Hf<sub>3</sub>N<sub>4</sub>Ti<sub>3</sub> (R32, rhombohedral), under 16 GPa pressure by DFT (r2SCAN) => volume 11.8 Å³ per atom
Ti2SnSiO8 (Pmmm) by SevenNet-0 (machine-learned potential) => volume 10.6 Å³ per atom
FeNi<sub>2</sub>Pt<sub>3</sub> (P2/m, monoclinic) by DFT (PBEsol) => volume 13.0 Å³ per atom
AlC<sub>2</sub>MgTi<sub>6</sub> (P4/mmm, tetragonal) by DFT (PBEsol) (remark: without LO-TO splitting) => highest-frequency Γ mode without LO–TO splitting 687 cm-1
N<sub>6</sub>NbTi<sub>5</sub> (P-3m1, trigonal), +1.5% axial strain in the [1-100] direction by GFN1-xTB (tight binding) => strain energy per atom 2.111 meV atom⁻¹, applied uniaxial stress (σ > 0 for tension) 4.497 GPa
cubic ZrO2 (Fm-3m), at 9 GPa by PBE0 => calculated direct band gap 6.348 eV [experimental value: ZrO2 (monoclinic, P21/c) at ambient pressure: smallest direct gap = 5.3 eV (electron energy loss spectroscopy)]
Hf5Zr5Pt6 (Amm2), +0.5% biaxial strain in the (001) plane by DFT (PBEsol) => volume 19.1 Å³ per atom
CuGeLaV (Pnma, orthorhombic) by DFT (PBE) => formation energy per atom -0.09 eV per atom
ZrTiO4 (Cm), -0.8% uniaxial strain along [010] by DFT (PBEsol) (remark: doubtful) => effective mass of electrons 4.02 m₀
C<sub>5</sub>Si<sub>3</sub>W<sub>2</sub> (R3m, rhombohedral), +2% axial strain in the [0001] direction by DFT (PBE) => average DOS within approximately ±0.2 eV of the Fermi level 0.270 states/eV per atom
VTe2, sheet by DFT (LDA) => maximum atom-resolved spin moment 0.004 μB
FeNiPdPt (Pmmm, orthorhombic) by EAM (force field) => bulk modulus K 194 GPa
N<sub>3</sub>VW<sub>2</sub> (R32, rhombohedral), R32 ordering, 58% unlike pairs by DFT (PBE) => average DOS within approximately ±0.4 eV of the Fermi level 0.484 states/eV per atom
CdO<sub>3</sub>Zr (R3c, rhombohedral), +1.5% axial strain in the [1-100] direction by DFT (PBEsol) => strain energy per atom 1.639 meV atom⁻¹, applied uniaxial stress (σ > 0 for tension) 2.784 GPa
CSi (P-6m2, hexagonal), -1% axial strain in the [1-100] direction by hybrid DFT (HSE06) => calculated VBM–CBM gap 2.58 eV [experimental value: unstrained CSi (phase not stated): band gap = 2.99 eV (indirect)]
P<sub>2</sub>S<sub>6</sub>Zr (Fdd2, orthorhombic) by DFT (PBEsol) => lattice parameter a 7.853 angstrom, lattice constant b 11.53 angstrom, lattice parameter c 21.83 angstrom, calculated density 2.321 g/cm^3, mean nearest-neighbor separation 2.084 angstrom, minimum first-shell distance around Zr 2.544 angstrom
Ta2Nb3N5 (P-6m2) by DFT (PBEsol) => lattice parameter a 2.931 angstrom, lattice parameter c 14.32 angstrom, calculated density 11.08 g/cm^3, mean nearest-neighbor separation 2.213 angstrom, minimum first-shell distance around Ta 2.211 angstrom, maximum distance from Ta to its first-shell neighbors 2.220 angstrom
AlIn<sub>3</sub>N<sub>6</sub>Sc<sub>2</sub> (P1, triclinic), +1.5% isotropic strain within the (010) plane by CHGNet 0.3.0 (machine-learned potential) => strain energy per atom 2.651 meV atom⁻¹, half-trace of the in-plane stress tensor (compression negative) 1.909 GPa
HfTiO4 (I-4m2), +1% uniaxial strain along [001] by DFT (PBE) => volume 13.0 Å³ per atom
Al<sub>3</sub>N<sub>4</sub>Y (R-3m, rhombohedral) by DFT (PBEsol) => calculated density 4.802 g/cm^3, mean nearest-neighbor separation 2.108 angstrom, lattice parameter a 3.024 angstrom, lattice parameter c 29.58 angstrom, mean distance d<sub>avg</sub> of the 6 nearest atoms from the Al site 2.087 angstrom
BaPbTi2O6 (Pmm2), +1.5% biaxial strain in the (001) plane by DFT (PBEsol) => hole eff. mass (directional harmonic avg.) 0.944 m₀, strain energy per atom 4.249 meV atom⁻¹, half-trace of the in-plane stress tensor (compression negative) 3.724 GPa
GeSSe<sub>3</sub>Sn (P3m1, trigonal), +2% axial strain in the [1-100] direction by r2SCAN+D3(BJ) => calculated VBM–CBM gap 0.26 eV
C<sub>2</sub>NbTa (R-3m, rhombohedral) by DFT (PBEsol) => θ<sub>D</sub> from elastic constants 657.2 K
FIn<sub>2</sub>P (P4/nmm, tetragonal) by PBE+D3 => average DOS within approximately ±0.2 eV of the Fermi level 0.193 states/eV per atom